Calculated properties

At the PBEsol level, GeSi7 in Pmm2 shows a lattice constant a of 3.865 Å, a lattice constant b of 7.729 Å, a lattice constant c of 5.448 Å, a density of 2.747 g/cm³, a mean distance to the nearest neighbour of 2.356 Å and a shortest distance from Si to its first shell of neighbours of 2.349 Å. According to PBE+D3(BJ), Mo4S2Se3Te3 in Pm has a lattice constant a of 5.948 Å, a lattice constant b of 3.304 Å, a lattice constant c of 12.77 Å, a density of 7.068 g/cm³, a mean distance to the nearest neighbour of 2.555 Å and a β of the conventional cell of 92.40 °. According to PBE, ScInCd2Al2O8 in Pm has a lattice constant a of 5.798 Å, a lattice constant b of 3.335 Å, a lattice constant c of 9.197 Å, a density of 5.418 g/cm³, a mean distance to the nearest neighbour of 2.002 Å and a β of the conventional cell of 102.4 °. According to r2SCAN+D3(BJ), paraelectric antimony sulfide iodide in Pnma (-1.2% uniaxial strain along [010]) has a lattice constant a of 8.660 Å, a lattice constant b of 4.032 Å, a lattice constant c of 10.30 Å, a density of 5.183 g/cm³, a mean distance to the nearest neighbour of 2.689 Å and a shortest distance from S to its first shell of neighbours of 2.482 Å. In the lab, SbSI (Pnma) shows a = 8.52, b = 4.1, c = 10.13 Å (diffraction, on the paper's own axes). In the lab, unstrained SbSI (Pnma) shows a density of 5.33 g/cm³ (308 K, X-ray). At the PBE level, Y2GeSiO7 in Pm (-1% biaxial strain in the (001) plane) shows a lattice constant a of 5.157 Å, a lattice constant b of 8.076 Å, a lattice constant c of 7.585 Å, a density of 4.369 g/cm³, a mean distance to the nearest neighbour of 1.784 Å and a shortest distance from Y to its first shell of neighbours of 2.206 Å. According to LDA, Ge3Si3N8 in C2 has a lattice constant a of 9.306 Å, a lattice constant b of 6.595 Å, a lattice constant c of 6.534 Å, a density of 4.806 g/cm³, a mean distance to the nearest neighbour of 1.752 Å and a β of the conventional cell of 134.5 °. According to PBE, SnSi7 in R3m has a lattice constant a of 3.965 Å, a lattice constant c of 39.02 Å, a density of 2.956 g/cm³, a mean distance to the nearest neighbour of 2.389 Å, a shortest distance from Si to its first shell of neighbours of 2.351 Å and a longest distance from Si to its first shell of neighbours of 2.615 Å. According to PBEsol, LiSbOSe in R3m has a lattice constant a of 3.654 Å, a lattice constant c of 17.56 Å, a density of 5.490 g/cm³ and a mean distance to the nearest neighbour of 2.470 Å. According to PBE, Sm2Mn3Si5 in Ibam has a lattice constant a of 9.596 Å, a lattice constant b of 12.08 Å and a lattice constant c of 5.482 Å. According to PBEsol, Sc2InAl2N5 in R-3m has a lattice constant a of 3.089 Å, a lattice constant c of 37.55 Å, a density of 5.277 g/cm³ and a mean distance to the nearest neighbour of 2.157 Å. At the PBEsol level, Fe2CoAl in P4/mmm shows a lattice constant a of 2.709 Å, a lattice constant c of 6.175 Å, a density of 7.242 g/cm³, a mean distance to the nearest neighbour of 2.436 Å, a shortest distance from Fe to its first shell of neighbours of 2.411 Å and a longest distance from Fe to its first shell of neighbours of 2.927 Å. At the PBEsol level, rhombohedral BTO (-1.5% biaxial strain in the (0001) plane) shows a lattice constant a of 5.573 Å, a lattice constant c of 6.993 Å, a density of 6.177 g/cm³, a mean distance to the nearest neighbour of 2.066 Å, a shortest distance from Ba to its first shell of neighbours of 2.773 Å and a longest distance from Ba to its first shell of neighbours of 2.892 Å. As measured, unstrained BaTiO3 (R3m) has a = 5.655, c = 6.955 Å (diffraction). As measured, unstrained BaTiO3 (phase II) has a density of 6.02 g/cm³ (calculated density, as from X-ray cell).